## GaN3Sc2 in I4/mmm, lattice parameters set to Sc2AlN3 values
WC results
calculated bandgap energy: 0.28 eV

## chalcopyrite MgN2Si, under biaxial strain of +1.5% in the (001) plane
DFT-PBE results
calculated bandgap energy: 3.54 eV
experiment: unstrained MgN2Si (wurtzite-type superstructure, orthorhombic, Pna21): band gap = 5.6 eV (powder, X-ray absorption and emission spectroscopy)